DFT results

HSE06 predicts that ZnNiP (I4/mmm) has a computed electronic band gap of 0.0 eV. SevenNet-0 (machine-learned potential) predicts that RbAu3S2 (P-3m1) has a Voigt–Reuss–Hill shear modulus of 1.84 GPa, a Hill Young's modulus EH of 5.15 GPa, a C11 of 9.25 GPa, a C12 of 6.99 GPa, a C13 of 8.06 GPa and a C33 of 17.77 GPa. BEEF-vdW gives Ni3PtN (Pm-3m) an electronic density of states near the Fermi level (within about 0.4 eV) of 1.473 states/eV per atom. LDA predicts that RbMgBi (P4/nmm) has a θD from the mean sound velocity of 163.0 K. PET-OMAD-S (machine-learned potential) predicts that ZrMo2O8 (Pmn21) (-1% uniaxial strain along [010]) has a cell volume per atom of 18 Å3/atom. In experiments on unstrained ZrMo2O8 (Pmn21), the volume is 17.87 Å³/atom (diffraction). HISS predicts that Ba2LaRuO6 (R-3) (-1.5% biaxial strain in the (0001) plane) (remark: not the ground state) has a maximum atom-resolved spin moment of 1.966 μB, a total energy per atom referenced to zero strain of 4.163 meV/atom and a direction-averaged in-plane stress σip (positive for tension) of -2.764 GPa. Measurements on unstrained Ba2LaRuO6 (P-1) find an ordered moment of 1.96 μB (powder, for Ru, neutron diffraction). CHGNet 0.3.0 (machine-learned potential) predicts that CdZn3Se4 (P-4m2) (+1.5% biaxial strain in the (110) plane) has a total energy per atom referenced to zero strain of 1.318 meV/atom and a direction-averaged in-plane stress σip (positive for tension) of 0.486 GPa. PBEsol predicts that trigonal silver fulminate (AgNCO) (at 4 GPa) has a cell volume per atom of 15 Å3/atom. Measurements on AgNCO (R-3) at ambient pressure find a volume of 16.27 Å³/atom (diffraction). r2SCAN+rVV10 gives zinc-blende ZnO (-1.6% uniaxial strain along [110]) a cell volume per atom of 12 Å3/atom. Experimentally, unstrained ZnO (P63mc) has a volume of 11.90 Å³/atom (293 K, diffraction). r2SCAN predicts that WTiZrSnS8 (P-1) has a cell volume per atom of 22 Å3/atom. vdW-DF-C09 predicts that Al5Si (Cmmm) (remark: doubtful: it includes the strain energy of another functional's geometry) has an enthalpy of formation of 0.1 eV/atom. LDA predicts that Cu2ZnPbTe4 (I-42m) (on the lattice of Cu2ZnGeTe4) has an electronic density of states near the Fermi level (within about 0.2 eV) of 0.256 states/eV per atom. HISS gives YNiHgSi2 (I-4m2) a computed electronic band gap of 0.0 eV. SevenNet-0 (machine-learned potential) gives BaIrGe (P4/nmm) a cell volume per atom of 29 Å3/atom. r2SCAN gives Sr2PdCu (R3m) (-1% biaxial strain in the (11-20) plane) a lowest zone-centre optic mode frequency (negative when imaginary) of 72.78 cm⁻¹. PBEsol predicts that Ta3VCo2 (Fmm2) has a cell volume per atom of 14 Å3/atom.